Calculations on In<sub>2</sub>Ga<sub>3</sub>N<sub>5</sub> [R3m] with PET-MAD-S 1.6 (machine-learned potential) yield a volume of 13.0 Å³/atom.
With DFT (PBE), we obtain for Pd<sub>3</sub>Ir<sub>3</sub>GeSi<sub>2</sub> [P-6] a density of states within about 0.2 eV of the Fermi level of 0.660 states/eV per atom.
When Pt3Sn (Pm-3m) is measured, the formation enthalpy is -200.8 kJ/mol, or -0.5204 eV/atom (298 K, direct calorimetry). Calculations on L12 Pt3Sn [Pm-3m] with DFT (PBE) (remark: doubtful: it includes the strain energy of another functional's geometry) yield an energy of formation of -0.27 eV/atom.
With DFT (PBE), we obtain for SrC<sub>2</sub>-I (+3% [110] uniaxial strain, lateral dimensions fixed) an energy relative to the unstrained cell of 3.113 meV/atom and a uniaxial stress, positive in tension of 2.277 GPa.
Calculations on NaSbO<sub>3</sub> [Pm-3m] with MACE-MPA-0 (machine-learned potential) yield a bulk modulus of 149 GPa.
With HSE06@PBE, we obtain for SnGe<sub>2</sub>SiO<sub>8</sub> [Cmm2] (+2% biaxial strain in (001), no Poisson relaxation) a calculated band gap of 2.82 eV.
Calculations on PtCd2 [Fm-3m] with MACE-MPA-0 (machine-learned potential) yield a shear modulus (Hill average) of 14.23 GPa, a Young's modulus (Hill average) of 40.20 GPa, an elastic constant C11 of 92.29 GPa, an elastic constant C12 of 68.81 GPa and an elastic constant C44 of 16.18 GPa.
With DFT (PBEsol), we obtain for Cu2Se [Pn-3m] a mean electron mass of 0.28 m_e.
With DFT (PBEsol), we obtain for GdAuSn [F-43m] (using the ScAuSn cell parameters) a shear modulus (Hill average) of 54.68 GPa, a Young's modulus (Hill average) of 146.4 GPa, an elastic constant C11 of 223.4 GPa, an elastic constant C12 of 114.9 GPa, an elastic constant C44 of 54.96 GPa and a largest spin moment on one atom of 6.806 μB.
As measured, Ca (Fm-3m) at ambient pressure has a volume of 43.63 Å³/atom (299 K, diffraction). Calculations on fcc Ca (at 1 GPa) with MEAM (force field) yield a volume of 41.4 Å³/atom.
With r2SCAN meta-GGA, we obtain for Sc<sub>7</sub>InN<sub>8</sub> [P2/m] a calculated band gap of 0.78 eV.
Calculations on RbSrCoO<sub>3</sub> [Cmce] with PBE+U yield a lattice constant a of 5.766 Å, a lattice constant b of 11.43 Å and a lattice constant c of 12.39 Å.
With DFT (PBE), we obtain for MgLaLuO4 [I4mm] (at 1.5 GPa) a calculated band gap of 2.95 eV.
Measurements on PtGe (Pnma) find a volume of 16.14 Å³/atom (diffraction). Calculations on orthorhombic PtGe with PET-OMat-S (machine-learned potential) yield a volume of 16.8 Å³/atom.
Calculations on AgCrTe<sub>2</sub> [R3m] (+2% equibiaxial strain in (0001)) with r2SCAN+rVV10 yield a net moment of 0.75 μB/atom.
Experiment gives Si0.5Ge0.5 (diamond-type random alloy, Fd-3m) a highest zone-centre phonon of 490 cm⁻¹ (film, 300 K, Raman scattering). Calculations on SiGe [Pmma] (-2.4% uniaxial strain along [001], other dimensions held) with DFT (PBEsol) (remark: without LO-TO splitting) yield a top optical phonon of 495 cm-1.
With r2SCAN meta-GGA, we obtain for RbCdBr<sub>3</sub> [Pm-3m] a volume of 33.5 Å³/atom.
Calculations on Ba<sub>3</sub>TaTi<sub>2</sub>O<sub>9</sub> [P4/mmm] (-2% equibiaxial strain in (001)) with r2SCAN meta-GGA yield a strain normal to the (001) plane of 1.604 %.
With DFT-LDA, we obtain for GeHfO4 [F-43m] a calculated smallest direct gap of 4.543 eV.
With PBEsol+U, we obtain for ScBi2FeO6 [R3] (+0.75% biaxial strain in the (0001) plane) (remark: not the ground state) a largest spin moment on one atom of 4.240 μB.
Calculations on TaWS2Se2 [P3m1] with PBE+D3(BJ) yield an energy of formation of -0.84 eV/atom.
With DFT (PBE), we obtain for Sc<sub>3</sub>Al<sub>2</sub>N<sub>5</sub> [R-3m] (+2.4% equibiaxial strain in (0001)) a lattice constant a of 3.160 Å, a lattice constant c of 37.16 Å, a density of 4.012 g/cm³, a mean distance to the nearest neighbour of 2.186 Å, a shortest distance from Al to its first shell of neighbours of 2.146 Å and a longest distance from Al to its first shell of neighbours of 2.147 Å.
Calculations on InAlNSb [Cm] (+2% equibiaxial strain in (010)) with DFT (PBEsol) yield a volume of 20.0 Å³/atom.
With SevenNet-0 (machine-learned potential), we obtain for Sn<sub>3</sub>S<sub>2</sub>Se [I4/mmm] a volume of 26.0 Å³/atom.
Calculations on Bi<sub>2</sub>RuAlO<sub>6</sub> [P4/mmm] (at 8 GPa) with DFT (PBE) yield a calculated band gap of 0.00 eV.
Calculations on WHfO<sub>4</sub> [P-6m2] (using the WMoO<sub>4</sub> cell parameters) with PBE+D3(BJ) yield a mean distance to the nearest neighbour of 2.044 Å and a mean distance from the Hf site to its 6 nearest neighbours of 2.040 Å.
With r2SCAN meta-GGA, we obtain for Al<sub>6</sub>N<sub>5</sub>As [Cm] a mean distance from the Al site to its first shell of neighbours of 1.939 Å.
Calculations on InAlN2 [P3m1] (-0.5% uniaxial strain along [0001]) with DFT-LDA yield an energy relative to the unstrained cell of 0.297 meV/atom and a uniaxial stress, positive in tension of -1.502 GPa.
With DFT-LDA, we obtain for NbMoTiVO<sub>8</sub> [Cm] a mean distance from the Mo site to its 6 nearest neighbours of 1.968 Å.
With SevenNet-l3i5 (machine-learned potential), we obtain for RuCo<sub>2</sub>Ni<sub>2</sub>Si<sub>10</sub> [R-3m] a lowest optical phonon at the zone centre (negative if imaginary) of 49.08 cm⁻¹.
With PET-MAD-S 1.6 (machine-learned potential), we obtain for Al<sub>2</sub>CS [R3m] an elastic constant C44 of 50.68 GPa.
Calculations on RuCoBr<sub>6</sub> [P-31m] with SevenNet-0 (machine-learned potential) (remark: doubtful: it includes the strain energy of another functional's geometry) yield an energy of formation of -0.37 eV/atom.